DFT results

PBE predicts that PdRuSi in P-62m has a net magnetization of 0.12 μB/atom.
GFN1-xTB (tight binding) predicts that Ti7CrCN3 in C2 has a shear modulus (VRH average) of 83.53 GPa, a VRH Young's modulus of 221.2 GPa, a frequency of the highest optical mode at Γ in the computed cell of 561.0 cm⁻¹, a Hill-averaged Poisson ratio of 0.324, a polycrystalline longitudinal sound velocity of 7.686 km s⁻¹ and a polycrystalline transverse sound velocity of 3.922 km s⁻¹.
PBEsol predicts that a (001) film of Ru (about 9 Å thick, with Pt for the outermost Ru) has a vacuum work function of 5.48 eV.
PBEsol predicts that Sn substituting for Ti in Ba2ZrTiO6 in P4mm (1 in 4) has a computed largest Eg near the Fermi energy of 2.585 eV and a computed electronic gap between occupied and empty levels of 2.585 eV. Experiment gives undoped Ba2ZrTiO6 (alloy, Pm-3m) a band gap of 3.3 eV (diffuse reflectance).
PBEsol predicts that Si substituting for Ga (next to 2 As and 2 Sb) in Ga3AsSb2 in Imm2 (1 in 15) has a unit-cell parameter a of 4.256 Å, a cell length b of 12.66 Å, a c lattice constant of 5.945 Å, a mean dopant–neighbour distance over the 4 closest atoms of 2.534 Å and a ΔV/V (per-atom volumes) of 0.225 %.
RPBE predicts that Pb substituting for In (site 3 of 4) in In4GaSb5 in Cm (1 in 12) (remark: doubtful: it includes the strain energy of another functional's geometry) has a substitution energy of 0.86 eV.
PBE+D3(BJ) predicts that a sheet of epsilon-InSe in P-6m2 (3 layers) has an average electron effective mass of 0.14 mₑ.
r2SCAN+D3(BJ)-ATM+SOC gives W substituting for Ti (site 2 of 2) in Hf2Ti3CN4 in R-3m (1 in 12) a density of states N(E) averaged over approximately EF ± 0.4 eV of 0.364 states/eV per atom.
PW91 gives the neutral Cu interstitial in rock-salt cadmium oxide (32-atom cell) a computed electronic gap between occupied and empty levels of 0.000 eV.
MACE-MPA-0 (machine-learned potential) predicts that Al2SnO5 in Cmcm has a θD from elastic constants of 611.1 K.
PBEsol gives HfTiWVO8 in Pm a density of states N(E) averaged over approximately EF ± 0.4 eV of 0.332 states/eV per atom, a spin polarization P close to the Fermi level of 20.19 % and a largest single-site spin moment (m_max) of 1.419 Bohr magnetons.
r2SCAN gives a (0 1 0)-oriented surface of PtCu2 in P21/m (5.4 Å film) a vacuum work function of 4.82 eV.
SevenNet-l3i5 (machine-learned potential) predicts that S substituting for P in Al2PAs in R3m (1 in 7) has a substitution energy of -0.27 eV.
PBEsol gives a (0 0 1)-oriented surface of CoFe in Imma (7.9 Å film) a net magnetization of 2.21 μB/atom.
r2SCAN gives NiRu3Al4 in Im-3m a ΔHf of -0.76 eV atom⁻¹.
HSE06@PBE gives a neutral C-on-Si antisite in 3C-SiC in F-43m (54-atom cell) a computed largest Eg near the Fermi energy of 2.273 eV and a computed electronic gap between occupied and empty levels of 2.273 eV. In experiments on undoped SiC (3C, F-43m), the band gap is 2.3 eV (indirect).
PBE gives a (10-10)-oriented surface of Pb2SnSeTe2 in P-3m1 (15.7 Å film) a conduction band minimum below the vacuum level of 3.88 eV.
LDA gives a (1 1 0)-oriented surface of Al2Ru in Fm-3m (4.1 Å film) a γ_surf of 1.70 J m-2.
PBE gives BaSr3F4Cl4 in I4mm a harmonic mean of the directional hole effective masses of 2.108 mₑ, a shear modulus (VRH average) of 20.29 GPa, a VRH Young's modulus of 52.85 GPa, a frequency of the highest optical mode at Γ in the computed cell of 310.3 cm⁻¹, a BaFCl–SrFCl mixing energy (P4/nmm endmembers as reference) of 10.38 meV/atom and a Hill-averaged Poisson ratio of 0.302.
MACE-MPA-0 (machine-learned potential) gives Pb4SnS2Te3 in R-3m a shear modulus (VRH average) of 21.21 GPa, a VRH Young's modulus of 54.39 GPa, a stiffness matrix element C11 of 70.05 GPa, a stiffness matrix element C12 of 24.99 GPa, a stiffness matrix element C13 of 32.77 GPa and a stiffness matrix element C33 of 54.35 GPa.
vdW-DF-cx predicts that the (001) surface of TaNb2C3 in Immm (14.3 Å film) has a vacuum work function of 4.03 eV.
rev-vdW-DF2 predicts that a two-dimensional crystal of Bi3SbTe6 in Pm (2 layers) has a conduction band minimum below the vacuum level of 4.71 eV.
PBE predicts that a neutral Ta vacancy (site 1 of 2) in TaC in P63mc (32-atom cell, Ta-rich) has a defect formation enthalpy ΔHf of 4.02 eV.
PBEsol gives a (1 0 0)-oriented surface of ordered Ga0.5Al0.5 in C2/m (14.2 Å film) an average distance from each atom to its closest neighbor of 2.832 Å, a z_max − z_min of the slab's atomic positions of 11.97 Å and a minimum interatomic distance of 2.827 Å.